Computed values

AlO$_{6}$Sc$_{2}$V in R3, $\mathrm{N_{O}}$ (site 2 of 2), 16.7% N-doped; HSE06; lattice parameter a 5.140 Å; lattice constant c 13.57 Å; average distance from the dopant site to its 4 nearest neighbors 2.054 Å; change in average atomic volume -0.118 %
Sn5Ge8Si in Cm; PBEsol; lattice parameter a 7.319 Å; b 4.223 Å; lattice constant c 24.33 Å
L1₂-ordered AgPt$_{3}$, $\mathrm{As_{Ag}}$, sublattice concentration 1/8; r2SCAN; lattice parameter a 3.967 Å; average distance from the dopant site to its 12 nearest neighbors 2.789 Å; change in average atomic volume -0.026 %
Cu2CdGeTe4 in I-42m; r2SCAN; lattice parameter a 6.182 Å; lattice constant c 11.99 Å [observed: a = 6.13 Å]